DFT results

Formula & Symmetry & System & Functional & Remark & Result & expt. \\
\hline
Mg$_4$S$_3$Te & Pm & substitutional Sb on the Te site (site 2 of 2), 1 in 4 & r²SCAN+D3(BJ)-ATM & - & calculated widest gap near the Fermi level 1.524 eV; calculated gap between filled and empty levels 0.000 eV & - \\
Zn$_2$MgCd$_3$S$_4$Se$_2$ & P3m1 & - & LDA & - & volume 23.2 Å³/atom & - \\
C15 W$_2$Hf & Fd$\bar{3}$m & substitutional vanadium on the Hf site, 1 in 8 & PBE & - & density of states within about 0.4 eV of the Fermi level 0.479 states/eV per atom & - \\
Ru & Cmcm & - & SevenNet-l3i5 (machine-learned potential) & - & volume 13.9 Å³/atom & Ru (P63/mmc): volume = 13.57 Å³/atom (diffraction) \\
BiSi$_2$NbO$_8$ & I$\bar{4}$m2 & - & PBE & - & formation energy -2.29 eV/atom & - \\
Au2Pb & I41/amd & - & PBEsol & - & elastic constant C44 29.02 GPa; Poisson's ratio (Hill average) 0.396; longitudinal speed of sound in a polycrystal 2.951 km/s; transverse speed of sound in a polycrystal 1.226 km/s; elastic Debye temperature 149.7 K & Au2Pb (orthorhombic distorted Laves phase, Pbcn): Debye temperature = 139.6 K (single crystal, calorimetric, specific heat) \\
In4TeSeS2 & - & neutral Te-on-S antisite (site 1 of 2) in a sheet, 32-atom cell, from the pure elements & PBE & - & formation energy 0.34 eV & - \\
GaScYN$_3$ & P3m1 & substitutional Pb on the Ga site, 1 in 4 & MACE-MPA-0 (machine-learned potential) & - & substitution energy 3.02 eV & - \\
Sn$_2$GeSiO$_8$ & Cmm2 & (100)-oriented surface, 9.6 Å film & PBEsol & - & surface energy 1.14 J/m2 & - \\
SnSi$_2$ & I4/mmm & (110)-oriented surface, 11.8 Å film & PBEsol & - & work function 4.22 eV & - \\
CsRbPdBr6 & F-43m & - & PBEsol & - & calculated band gap 0.50 eV & - \\
Rh$_4$MnMgO$_8$ & F$\bar{4}$3m & - & MACE-MPA-0 (machine-learned potential) & - & shear modulus (Hill average) 35.93 GPa; Young's modulus (Hill average) 100.5 GPa; highest zone-centre vibration of the computed cell 564.9 cm⁻¹; energy of mixing from MgRh2O4 and MnRh2O4 in the Fd-3m structure 3.471 meV/atom & - \\
ZrO$_2$ & Pnma & - & PBEsol & - & lattice constant a 7.647 Å; lattice constant b 3.428 Å; lattice constant c 5.398 Å; density 5.784 g/cm³; mean distance to the nearest neighbour 2.090 Å; shortest distance between two atoms 2.061 Å & ZrO2 (phase not stated): density = 5.9 g/cm³ (ceramic, given as specific gravity) \\
SnCSi4 & P2/c & - & PBEsol & - & volume 17.8 Å³/atom & - \\
SnCuMg & F$\bar{4}$3m & neutral Sn vacancy defect, 24-atom cell, from the pure elements & PET-OMAD-S (machine-learned potential) & - & formation energy 2.29 eV & - \\
FeNi & - & (001)-oriented slab, about 9 Å thick ({110} on the underlying cubic axes), with Mn for the outermost Fe & r2SCAN & - & magnetic moment 2.00 μB/atom & - \\
SnSiO$_4$ & - & (100)-oriented slab, about 9 Å thick (on the ordered crystal's own axes), with Se for the outermost O & PBEsol & - & electron affinity 4.75 eV & - \\
Cd$_5$Se$_2$Te$_3$ & Cm & neutral Cd-on-Te antisite (site 3 of 3), 30-atom cell, from the pure elements & LDA & doubtful: it includes the strain energy of another functional's geometry & formation energy 2.99 eV & - \\
ZnCdSeTe & R3m & (11$\bar{2}$0)-oriented surface, 4.3 Å film & WC & - & calculated smallest direct gap 2.078 eV & - \\
Al$_2$GaAsSb$_2$ & Imm2 & - & PBEsol & - & lattice constant a 4.246 Å; lattice constant b 12.70 Å; lattice constant c 5.978 Å; density 4.554 g/cm³; mean distance to the nearest neighbour 2.532 Å; shortest distance between two atoms 2.463 Å & - \\
zinc-blende SiGe & - & substitutional As on the Ge site, 1 in 16 & r2SCAN & doubtful & net spin moment of the cell 0.283 μB; largest spin moment on one atom 0.007 μB & - \\
SnCu$_3$ & P6$_3$/mmc & (0001)-oriented surface, 4.2 Å film & r2SCAN & - & work function 4.44 eV & - \\
SrBa$_3$ & Fm$\bar{3}$m & (110)-oriented surface, 10.3 Å film & PBEsol & - & mean distance to the nearest neighbour 4.122 Å; distance between the film's outermost nuclei 6.905 Å; shortest distance between two atoms 4.065 Å & - \\
SnSSe & C2/m & sheet, 2 layers & HSE06@PBE & - & calculated band gap 1.48 eV & SnSSe (alloy, P-3m1): band gap = 1.59 eV (nanostructure, diffuse reflectance) \\
ZnGaInO$_4$ & R3m & substitutional Cd on the Ga site, 1 in 4 & SevenNet-0 (machine-learned potential) & - & substitution energy 3.18 eV & - \\
Zn$_3$Cd$_2$MgO$_6$ & R3 & - & PBEsol & - & formation energy -1.48 eV/atom & - \\
TiInAs$_2$ & P3m1 & (11$\bar{2}$0)-oriented surface, 8.4 Å film & PBEsol & - & work function 4.75 eV & - \\
NbYO$_4$ & P2$_1$ & (100)-oriented surface, 10.2 Å film & r2SCAN & - & surface energy 1.10 J/m2 & - \\
ReNa$_2$I$_6$ & R$\bar{3}$ & - & LDA & doubtful & electron effective mass 0.79 m_e & - \\
NiNa$_2$O$_2$ & Immm & - & HSEsol & - & calculated widest gap near the Fermi level 3.214 eV; calculated gap between filled and empty levels 3.214 eV & - \\
CuPt-ordered GaInAs$_2$ & - & (11$\bar{2}$0)-oriented surface, 6.2 Å film & RPBE & doubtful: it includes the strain energy of another functional's geometry & surface energy 0.40 J/m2 & - \\
ZrHf$_2$S$_3$Se$_3$ & - & neutral Zr-on-Hf antisite (next to 5 S and 1 Se) in a sheet, 27-atom cell & PBEsol & - & electron affinity 5.18 eV & - \\